DFT results

According to vdW-DF-C09, the (11-20) surface of ferroelectric LiTaO3 in R3c (7.7 Å film) has a VBM depth below vacuum of 7.03 eV.
At the revPBE+D3(BJ) level, the (110) face of zinc blende InN (slab thickness = 10.6 Å) shows a VBM depth below vacuum of 5.05 eV.
At the LDA level, a nanosheet of hexagonal GaTe (N = 3 layers) shows a VBM depth below vacuum of 4.83 eV. In the lab, GaTe (C2/m) shows an ionisation energy of 4.95 eV.
At the HSE level, a (001) film of PbF2 (about 8 Å thick) shows a VBM depth below vacuum of 7.36 eV.
At the LDA level, the (110) face of cubic GaP (slab thickness = 21.1 Å) shows a VBM depth below vacuum of 5.40 eV. Experiment gives it an ionisation energy of 6.01 eV ((110) face).
At the HSE level, the (11-20) face of rhombohedral Sn₂SbCl in R-3m (slab thickness = 4.5 Å) shows a VBM depth below vacuum of 4.69 eV.
At the LDA level, a nanosheet of trigonal Hf₂ZrS₆ in P-31m (N = 2 layers) shows a VBM depth below vacuum of 6.49 eV.
According to SCAN, the (110) face of chalcopyrite MgGeP₂ (slab thickness = 8.2 Å) has a VBM depth below vacuum of 5.65 eV.
According to HSE06@PBE, the (010) surface of SrSnO2 in P21/m (8.9 Å film) has a VBM depth below vacuum of 4.55 eV.
According to HSE06@PBE, the (010) face of monoclinic Ga₂AsP in Cm (slab thickness = 17.6 Å) has a VBM depth below vacuum of 5.42 eV.
At the LDA level, the (110) surface of Na4H3F in P4/mmm (9.6 Å film) shows a VBM depth below vacuum of 4.60 eV.
At the LDA level, the (110) surface of RbNaF2 in P4/mmm (5.3 Å film) shows a VBM depth below vacuum of 5.69 eV.
According to GGA-PBE, the (100) face of tetragonal K₂CdSiSe₄ in I-4 (slab thickness = 7.5 Å) has a VBM depth below vacuum of 5.20 eV.
According to PBE+D3(BJ), a nanosheet of monoclinic BiSb₅Te₉ in Cm (N = 2 layers) has a VBM depth below vacuum of 4.72 eV.
At the LDA+SOC level, a nanosheet of hexagonal GaSe in P-6m2 (N = 4 layers) shows a VBM depth below vacuum of 5.38 eV. Experimentally, GaSe (P-6m2) has an ionisation energy of 5.4 eV (ultraviolet photoemission in ultrahigh vacuum).
At the r2SCAN+D4 level, a nanosheet of AlN shows a VBM depth below vacuum of 5.55 eV.
At the LDA level, a sheet of 2H-PbI2 in P-3m1 (1 layer) shows a VBM depth below vacuum of 6.42 eV.
According to HSE06@PBE, the (001) face of rutile HfO₂ (slab thickness = 4.8 Å) has a VBM depth below vacuum of 5.96 eV.
At the LDA level, a nanosheet of ZrPtS₂Se₂ (remark: doubtful) shows a VBM depth below vacuum of 5.83 eV.
At the LDA level, the (11-20) face of trigonal ZrSiC₂ in P3m1 (slab thickness = 6.6 Å) shows a VBM depth below vacuum of 4.14 eV.
According to HSE06@PBE, the (0001) surface of α-quartz GeO2 in P3221 (9.6 Å film) has a VBM depth below vacuum of 9.64 eV.
According to LDA, the (11-20) face of trigonal Ge₃SSeTe in P3m1 (slab thickness = 9.9 Å) has a VBM depth below vacuum of 4.89 eV.
According to r²SCAN, a nanosheet of PbBr₂ has a VBM depth below vacuum of 7.35 eV.
At the HSEsol level, the (110) surface of CdPdO2 in Pmna (7.0 Å film) shows a VBM depth below vacuum of 6.35 eV.
At the r²SCAN level, the (100) surface of Mg5CdO6 in C2/m (4.6 Å film) shows a VBM depth below vacuum of 3.78 eV.
At the LDA level, the (11-20) face of rhombohedral Al₄P₂AsSb in R3m (slab thickness = 4.1 Å) shows a VBM depth below vacuum of 5.84 eV.
At the LDA level, the (001) face of monoclinic ZrTiO₄ in P2/c (slab thickness = 5.1 Å) shows a VBM depth below vacuum of 5.95 eV.
At the GGA-PBEsol level, the (010) face of orthorhombic Ta₂AsP in Imm2 (slab thickness = 3.4 Å) shows a VBM depth below vacuum of 4.88 eV.
According to r²SCAN, the (010) face of monoclinic Pb₃Se₂Te in C2/c (slab thickness = 13.2 Å) has a VBM depth below vacuum of 4.87 eV.
At the r²SCAN level, the (001) face of NaCl-type BaS (slab thickness = 9.6 Å) shows a VBM depth below vacuum of 4.37 eV. As measured, BaS (cubic, Fm-3m) has an ionisation energy of 4.9 eV (298 K, photoelectric threshold).
According to PBE+D3(BJ), a sheet of SnSeS in P1 (2 layers) (remark: doubtful) has a VBM depth below vacuum of 6.32 eV.
According to r²SCAN, the (100) face of monoclinic AlNbO₄ in C2/m (slab thickness = 5.8 Å) has a VBM depth below vacuum of 7.93 eV.